Calculated properties

| Crystal | Symmetry | System | Method | Remark | Result | lab value |
|---|---|---|---|---|---|---|
| W3GaN | Pm-3m | -3.6% uniaxial strain along [001] | r²SCAN+rVV10 | - | density of states within about 0.2 eV of the Fermi level 0.434 states/eV per atom | - |
| SnSSe | P63mc | on the lattice of ReSSe | LDA | - | density of states within about 0.2 eV of the Fermi level 0.604 states/eV per atom | - |
| FeCoPtNi | Pmmm, No. 47 | +1.6% strain along [001], no Poisson relaxation | PBEsol | - | mean distance to the nearest neighbour 2.544 Å; shortest distance from Co to its first shell of neighbours 2.544 Å; longest distance from Co to its first shell of neighbours 2.598 Å | - |
| SnC7 | P-43m, No. 215 | - | PBE | - | formation energy 1.31 eV/atom | - |
| ferroselite (FeSe2) | - | ε_[001] = +3%, uniaxial | PBE | doubtful | lattice constant a 4.759 Å; lattice constant b 5.774 Å; lattice constant c 3.714 Å; density 6.957 g/cm³; mean distance to the nearest neighbour 2.368 Å; shortest distance from Fe to its first shell of neighbours 2.368 Å | FeSe2 (Pnnm): a = 4.804, b = 5.784, c = 3.586 Å (diffraction, on the paper's own axes); unstrained FeSe2 (Pnnm): density = 7.134 g/cm³ (300 K) |
| SnGeSi2O8 | R3m, No. 160 | - | PBEsol | doubtful: it includes the strain energy of another functional's geometry | formation energy -2.02 eV/atom | - |
| BaTiGe | P4/nmm, No. 129 | -1.6% (001) biaxial strain | PBE | - | density of states within about 0.2 eV of the Fermi level 1.430 states/eV per atom; energy relative to the unstrained cell 3.942 meV/atom; mean in-plane stress, positive in tension -1.145 GPa | - |
| FeNi2TeO6 | R3, No. 146 | - | r²SCAN | not the ground state | density of states within about 0.2 eV of the Fermi level 0.109 states/eV per atom; spin polarisation near the Fermi level -76.44 %; largest spin moment on one atom 3.963 μB | - |
| In2GaP3 | Imm2, No. 44 | ε_[010] = +0.8%, uniaxial | r²SCAN | - | calculated band gap 1.31 eV | - |
| Ge9Sn2Si | Cm | -0.75% uniaxial strain along [001] | LDA | - | density of states within about 0.4 eV of the Fermi level 0.055 states/eV per atom; energy relative to the unstrained cell 0.450 meV/atom; uniaxial stress, positive in tension -0.826 GPa | - |
| Ta2Nb5C7 | C2/m | - | PBEsol | - | formation energy -0.65 eV/atom | - |
| MgZr | R-3m | - | PET-OMat-S (machine-learned potential) | without LO-TO splitting | highest zone-center phonon 246 cm-1 | - |
| NbP | I41md, No. 109 | -1.5% (100) biaxial strain | PBE | without LO-TO splitting | highest zone-center phonon 391 cm-1 | unstrained NbP (non-centrosymmetric body-centred tetragonal (NbAs type), I41md): highest zone-centre phonon = 389.2 cm⁻¹ (single crystal, 300 K, polarized micro-Raman) |
| Ga3Al3NAs5 | Pm, No. 6 | - | PBEsol | - | lattice constant a 5.388 Å; lattice constant b 3.849 Å; lattice constant c 11.73 Å; density 4.635 g/cm³; mean distance to the nearest neighbour 2.272 Å; β of the conventional cell 90.14 ° | - |
| Cu2InGaO4 | Pnnm, No. 58 | +2% (100) biaxial strain | PET-OMat-S+D3(BJ) (machine-learned potential) | - | volume 12.8 Å³/atom | - |
| SnHfSi2O8 | P3m1, No. 156 | - | PBEsol | - | electron effective mass 1.08 m_e | - |
| ilmenite-type MnGeO3 | R-3 | at 10 GPa | r²SCAN | - | magnetic moment 0.00 μB/atom | - |
| Pb2SSeTe2 | C2/m, No. 12 | - | PBE | - | density of states within about 0.4 eV of the Fermi level 0.473 states/eV per atom | - |
| Cu3In2AlO6 | C2/m | +3% biaxial strain in the (001) plane, other dimensions held | PBEsol | doubtful | hole mass (harmonic mean over directions) 2.463 m_e; energy relative to the unstrained cell 25.12 meV/atom | - |
| ErNb | P-6m2, No. 187 | - | PBEsol | - | density 10.12 g/cm³; mean distance to the nearest neighbour 3.085 Å; lattice constant a 3.085 Å; lattice constant c 5.178 Å; mean distance from the Nb site to its 12 nearest neighbours 3.114 Å | - |
| Cs2CuInBr6 | P4/mmm | - | optB88-vdW | - | volume 32.1 Å³/atom | - |
| FePt2Ni | Cmmm, No. 65 | -1% (001) biaxial strain | EAM (force field) | - | volume 12.6 Å³/atom | - |
| Sr2InTaO6 | C2/m, No. 12 | - | r²SCAN | - | formation energy -3.00 eV/atom | - |
| TiNiZn2 | Fm-3m, No. 225 | - | PBEsol | - | volume 12.9 Å³/atom | - |